r²SCAN gives CdBe3S3Se in Pmm2 (-1.5% uniaxial strain along [100]) (remark: without LO-TO splitting) a maximum zone-center phonon frequency (no LO-TO splitting) of 621 cm-1. r2SCAN+D3(BJ) gives 1T-vanadium(IV) sulfide (+2.4% [11-20] uniaxial strain, lateral dimensions fixed) (remark: without LO-TO splitting) a maximum zone-center phonon frequency (no LO-TO splitting) of 384 cm-1. Measurements on unstrained VS2 (P-3m1) find a highest zone-centre phonon of 390 cm⁻¹ (powder, 5 K, far-infrared absorption in a CsI pellet). rVV10 gives O8TiW2 in C2/m, #12 (remark: without LO-TO splitting) a maximum zone-center phonon frequency (no LO-TO splitting) of 976 cm-1. r²SCAN gives tetragonal perovskite barium metatitanate ((110)-plane biaxial strain: -0.8%) (remark: without LO-TO splitting) a maximum zone-center phonon frequency (no LO-TO splitting) of 541 cm-1. Experimentally, unstrained BaTiO3 (P4mm) has a highest zone-centre phonon of 515 cm⁻¹ (single crystal, Raman). r²SCAN gives AgB2CuS2Se2 in C2, #5 ((010)-plane biaxial strain: -1.6%) (remark: without LO-TO splitting) a maximum zone-center phonon frequency (no LO-TO splitting) of 641 cm-1. PBEsol predicts that AsGaIn5P5 in P3m1, #156 (remark: without LO-TO splitting) has a maximum zone-center phonon frequency (no LO-TO splitting) of 352 cm-1. HSE06 predicts that CoCu2Ni in P4/mmm, #123 (remark: without LO-TO splitting) has a maximum zone-center phonon frequency (no LO-TO splitting) of 264 cm-1. PET-MAD-S 1.6 (machine-learned potential) predicts that ZnTiF6 in Fm-3m (remark: without LO-TO splitting) has a maximum zone-center phonon frequency (no LO-TO splitting) of 660 cm-1.